DFT results

- LaCoO3 (Imma), spins ferromagnetic: PBE+U D(EF) 0.235 states/eV per atom, spin polarization near the Fermi level 3.52 %, maximum site-projected spin moment 3.087 μ_B
- cubic CaHoPd2 (Fm-3m, No. 225): rSCAN (remark: not the ground state; doubtful) D(EF) 6.338 states/eV per atom
- monoclinic Fe3Co2Ni2 (Cm, No. 8), ε_biax = +3% in the (010) plane: PBEsol D(EF) 1.158 states/eV per atom, spin polarization near the Fermi level -71.05 %, maximum site-projected spin moment 2.656 μ_B, E_strain 21.85 meV per atom, avg. in-plane stress (+ = tension) 9.784 GPa
- face-centered cubic rhodium: optB88-vdW D(EF) 1.351 states/eV per atom, ⟨vF⟩ 5.976 10⁵ m/s, modulus of rigidity (Hill average) 151.6 GPa, VRH Young's modulus 380.8 GPa, C11 414.3 GPa, C12 183.4 GPa; vs experiment: shear modulus = 149.19 GPa (298 K, average of experimental values), Young's modulus = 373 GPa (mechanical resonance at room temperature), C11 = 413 GPa (single crystal), C12 = 194 GPa (single crystal)
- tetragonal PdPbBi (I4mm, No. 107): optB88-vdW D(EF) 0.433 states/eV per atom, ⟨vF⟩ 8.396 10⁵ m/s
- hexagonal AuAg (P-6m2, No. 187): revPBE D(EF) 0.289 states/eV per atom, ⟨vF⟩ 13.15 10⁵ m/s
- cubic cobalt (Fm-3m, No. 225): r2SCAN D(EF) 0.621 states/eV per atom, ⟨vF⟩ 5.580 10⁵ m/s, spin polarization near the Fermi level -59.03 %, modulus of rigidity (Hill average) 106.9 GPa, VRH Young's modulus 273.8 GPa, C11 281.9 GPa; vs experiment: Young's modulus = 199.7 GPa (β (fcc), 298 K), C11 = 225 GPa (298 K); Co (hcp, P63/mmc): shear modulus = 75.8 GPa
- tetragonal Ba2HgFeS4 (P4/mmm, No. 123), ε_biax = +1% in the (110) plane: PBE D(EF) 0.323 states/eV per atom, spin polarization near the Fermi level -77.10 %, maximum site-projected spin moment 2.868 μ_B
- cubic Pr2ZnTiO6 (Fm-3m, No. 225): PBEsol+U D(EF) 2.082 states/eV per atom, spin polarization near the Fermi level 100 %, maximum site-projected spin moment 1.903 μ_B
- hexagonal zirconium carbide (P6_3/mmc, No. 194), pressurized to 10 GPa: PBE D(EF) 0.140 states/eV per atom
- hexagonal silver oxide (P-3m1, No. 164): PBE D(EF) 0.695 states/eV per atom, ⟨vF⟩ 3.532 10⁵ m/s, modulus of rigidity (Hill average) 22.01 GPa, VRH Young's modulus 61.31 GPa, C11 113.6 GPa, C12 65.43 GPa
- rhombohedral InBSbAs (R3m, No. 160): revPBE D(EF) 0.381 states/eV per atom